DFT results

At the MACE-MPA-0 (machine-learned potential) level, ZrTiHfN<sub>3</sub> (Imm2, #44) shows a bulk modulus B of 258 GPa.

According to DFT-HSE06, LaNiRuSn<sub>2</sub> (I-4m2, #119) has a bulk modulus B of 105 GPa.

According to DFT-HSE06, Hf3NbC4 (Pm-3m) has a bulk modulus B of 268 GPa.

At the PET-OMat-S (machine-learned potential) level, CaAg<sub>2</sub>P (Cm, #8) shows a bulk modulus B of 53 GPa.

According to DFT (LDA), GaAl<sub>2</sub>P<sub>2</sub>Sb (Imm2, #44) has a bulk modulus B of 77 GPa.

At the PET-OMat-S (machine-learned potential) level, IrAgTl$_2$Cl$_6$ (#164) shows a bulk modulus B of 10 GPa.

According to DFT-r2SCAN, SbRuO3 (R3c) has a bulk modulus B of 82 GPa.

According to DFT-PBEsol, epsilon-Fe2N-type V<sub>2</sub>C has a bulk modulus B of 266 GPa.

At the DFT-r2SCAN level, MgCd<sub>4</sub>Se<sub>5</sub> (I-4m2, #119) shows a bulk modulus B of 52 GPa.

According to SevenNet-0 (machine-learned potential), Nb<sub>11</sub>Cu (Immm, #71) has a bulk modulus B of 167 GPa.

At the DFT-PBEsol level, Mg<sub>6</sub>PtGa<sub>2</sub> (P-62m, #189) shows a bulk modulus B of 53 GPa.

According to EAM (force field), TaAu<sub>5</sub> (C2/m, #12) (remark: doubtful: it relaxed to a cell whose proportions differ from the given one's by over 8%) has a bulk modulus B of 147 GPa.

At the MACE-MPA-0 (machine-learned potential) level, MnCuPt8 (P4/m) (remark: not the ground state) shows a bulk modulus B of 222 GPa.

According to SevenNet-l3i5 (machine-learned potential), BaTa2S6 (P-31m) has a bulk modulus B of 37 GPa.

According to DFT-HSE06, Ti<sub>3</sub>TaN (Pm-3m, #221) has a bulk modulus B of 195 GPa.

At the DFT-PBEsol level, HfNb3Se6 (R-3) shows a bulk modulus B of 56 GPa.

At the DFT-PBEsol level, SrNb2Ir2 (I4/mmm) shows a bulk modulus B of 147 GPa.

At the MACE-MPA-0 (machine-learned potential) level, CuHg2InS4 (Cm) shows a bulk modulus B of 50 GPa.

According to PET-OMat-S (machine-learned potential), SnGe<sub>2</sub>C (R3m, #160) has a bulk modulus B of 77 GPa.

At the DFT-PBEsol level, BaSiS<sub>3</sub> (C2/m, #12) shows a bulk modulus B of 35 GPa.

At the PET-MAD-S 1.6 (machine-learned potential) level, Cs<sub>2</sub>Na<sub>2</sub>Mg<sub>4</sub>SbAs<sub>3</sub> (I4mm, #107) shows a bulk modulus B of 22 GPa.

At the DFT-PBEsol level, Mg<sub>2</sub>TiCd (P4/mmm, #123) (remark: not the ground state) shows a bulk modulus B of 63 GPa.

At the DFT-PBEsol level, LaRu2B2 (Fddd) shows a bulk modulus B of 182 GPa.

According to MACE-MPA-0 (machine-learned potential), VFeIrPt (Pmmm, #47) has a bulk modulus B of 252 GPa.

According to PET-OMat-S+D3(BJ) (machine-learned potential), Li<sub>2</sub>HgGeS<sub>2</sub>Se<sub>2</sub> (C2, #5) has a bulk modulus B of 42 GPa.

According to DFT-r2SCAN, Hf<sub>2</sub>CrPd (Fm-3m, #225) has a bulk modulus B of 161 GPa.

According to MACE-MPA-0 (machine-learned potential), Sr<sub>2</sub>Ni<sub>3</sub>AuZn<sub>4</sub> (Amm2, #38) has a bulk modulus B of 65 GPa.

At the rVV10 level, NbMoSe3Te (P3m1) shows a bulk modulus B of 44 GPa.

According to SevenNet-l3i5+D3(BJ) (machine-learned potential), Zn<sub>2</sub>Al<sub>2</sub>Se<sub>5</sub> (P-3m1, #164) has a bulk modulus B of 38 GPa.

According to DFT-PBEsol, LiNbO3-type MgTiO3 (R3c) has a bulk modulus B of 172 GPa. Measurements on MgTiO3 (R-3) find a bulk modulus of 161 GPa (single crystal, high-pressure single-crystal X-ray diffraction).

According to DFT-PBEsol, RbK2InCl4 (P2/m) has a bulk modulus B of 19 GPa.

At the DFT-PBEsol level, Fe3PdO (Pm-3m) shows a bulk modulus B of 205 GPa.